{"compound": "CuNF", "space_group": "R-3m", "method": "r²SCAN+D4", "E_form [eV/atom]": -0.8}
{"compound": "Cs2NaInF6", "space_group": "Fm-3m", "experimental value": "density 4.87 g/cm³ (K2NaCrF6 type, X-ray density)", "method": "r2SCAN", "density ρ [g cm⁻³]": 4.90, "energy above the convex hull of competing phases [meV per atom]": -42, "cohesive energy [eV/atom]": 4.03}
{"compound": "rhombohedral Li₂Hf(CN₂)₃", "space_group": "#167", "method": "r2SCAN", "mean atomic volume [Å3/atom]": 11}
{"compound": "orthorhombic Cs₂Pt₃Ge₄", "space_group": "#72", "method": "r²SCAN+rVV10", "density ρ [g cm⁻³]": 7.92, "cohesive energy [eV/atom]": 4.44, "total density of states (TDOS) at E_F [per eV per atom]": 0.14}
{"compound": "tetragonal Ba₄ZnO₂N₂", "space_group": "#139", "system": "(1 1 0)-oriented surface", "method": "DD-RSH-CAM, with the vacuum from r²SCAN+rVV10", "depth of the valence band maximum below the vacuum level from DD-RSH-CAM [eV]": 3.15, "electron affinity (EA) from the DD-RSH-CAM hybrid functional [eV]": 1.22}
{"compound": "orthorhombic Ca₂SnO₄", "space_group": "#55", "experimental value": "volume 13.02 Å³/atom (diffraction)", "method": "r2SCAN", "mean atomic volume [Å3/atom]": 13}
{"compound": "rhombohedral CsMgH₃", "space_group": "#166", "method": "r2SCAN", "density ρ [g cm⁻³]": 3.21, "energy above the convex hull of competing phases [meV per atom]": -1, "cohesive energy [eV/atom]": 2.22}
{"compound": "monoclinic Li₂MgGeO₄", "space_group": "#14", "method": "r²SCAN+U, scaled to measurement", "r2SCAN+U-derived photon energy of Mn(II) emission [eV]": 2.36}